First-principles data

When Co4TiGe [P-6m2] is calculated with GGA-PBEsol, the formation energy is -0.18 eV per atom.
We ran GGA-PBE on O2SeW [P4/mmm] and found that its volume is 18.4 Å³ per atom.
We ran GGA-PBEsol on ThAu [Cmcm] and found that its volume is 25.1 Å³ per atom.
When titanium aluminum nitride (Ti3AlN) [Pm-3m] (uniaxial [110] strain of +3%, laterally clamped) is calculated with GGA-PBE (remark: without LO-TO splitting), the highest zone-center phonon is 607 cm⁻¹.
When a free-standing 2D crystal of GeS3Se3Sn2 is calculated with DFT-LDA (remark: doubtful), the electron affinity is 5.68 eV.
We ran PET-MAD-S 1.6 (machine-learned potential) on CaF2-type NiSi2 and found that its volume is 12.9 Å³ per atom. Measurements on it find a volume of 13.17 Å³/atom (diffraction).
We ran GGA-PBEsol on layered perovskite La2Li2O10Ti3 and found that its volume is 11.4 Å³ per atom.
When magnesium zinc telluride (MgZn5Te6) [Pmm2] is calculated with GGA-PBEsol, the electron effective mass is 0.10 electron masses.
We ran PBE0 on lead hafnium titanium oxide (Pb2HfTiO6) [P4mm] and found that its calculated smallest direct gap is 4.716 eV.
When magnesium copper gallium oxide (Mg4CuGaO6) [P2/m] (at 4 GPa) is calculated with GGA-PBEsol, the calculated band gap is 0.44 eV.
When dysprosium nickel chromium selenide (Dy3NiCrSe7) [P6_3] is calculated with GGA-PBE, the lattice constant a is 9.853 Å and the lattice constant c is 6.669 Å.
We ran GGA-PBEsol on CCr2N [P-6m2] and found that its volume is 7.9 Å³ per atom.
When HfSnO4 [Cmmm] (+2.4% uniaxial strain along [001]) is calculated with GW (G0W0 from PBE), the calculated smallest direct gap is 3.846 eV.
When Ge3Si3N8 [C2] (-4.5% uniaxial strain along [001], other dimensions held) is calculated with HSE06@PBE, the calculated smallest direct gap is 4.726 eV.
When GeSi14Sn [P-42m] is calculated with GGA-PBEsol (remark: doubtful: the gap is so narrow that the bands may be inverted), the hole mass (harmonic mean over directions) is 0.215 m_e.
When cubic SrTiO3 [Pm-3m] (-2.4% biaxial strain in the (110) plane) is calculated with GGA-PBE, the volume is 11.8 Å³ per atom. In the lab, unstrained SrTiO3 (Pm-3m) shows a volume of 11.91 Å³/atom (diffraction).
We ran GGA-PBEsol on tantalum tin oxide (Ta3SnO6) [P6_3/mcm] and found that its volume is 14.0 Å³ per atom.
When lead vanadium oxide (PbVO3) [P4mm] (biaxially strained by +1.6% in the (110) plane) is calculated with r²SCAN+rVV10, the magnetic moment is 0.20 μB per atom.
We ran PBE+U on lithium manganese fluoride (LiMnF4) [Pbcn] and found that its largest spin moment on one atom is 3.860 μB.
We ran rev-vdW-DF2 on tin magnesium oxide (SnMgO2) [P4/nmm] and found that its formation energy is -1.99 eV per atom.
When MgTiO3 [C2/m] (+1% biaxial strain in the (001) plane) is calculated with GGA-PBE, the lattice constant a is 12.72 Å, the lattice constant b is 3.084 Å, the lattice constant c is 6.088 Å, the density is 3.468 g/cm³, the mean distance to the nearest neighbour is 1.907 Å and the shortest distance from Mg to its first shell of neighbours is 1.949 Å. Experimentally, unstrained MgTiO3 (hexagonal, R-3) has a density of 3.85 g/cm³ (298 K).
When Ge3Ni4Si [Pm] (biaxially strained by +3% in the (010) plane) is calculated with GGA-PBE, the lattice constant a is 5.515 Å, the lattice constant b is 3.283 Å, the lattice constant c is 5.974 Å, the density is 7.380 g/cm³, the mean distance to the nearest neighbour is 2.354 Å and the shortest distance from Si to its first shell of neighbours is 2.294 Å.
We ran MACE-MPA-0 (machine-learned potential) on tantalum niobium carbide (TaNbC2) [P3m1] and found that its shear modulus (Hill average) is 152.6 GPa, its Young's modulus (Hill average) is 398.5 GPa, its elastic constant C11 is 606.1 GPa, its elastic constant C12 is 261.8 GPa, its elastic constant C13 is 228.8 GPa and its elastic constant C33 is 457.1 GPa.
When gallium aluminum nitride (GaAlN2) [P3m1] (+2% [0001] uniaxial strain) is calculated with GGA-PBEsol (remark: without LO-TO splitting), the highest zone-center phonon is 750 cm⁻¹.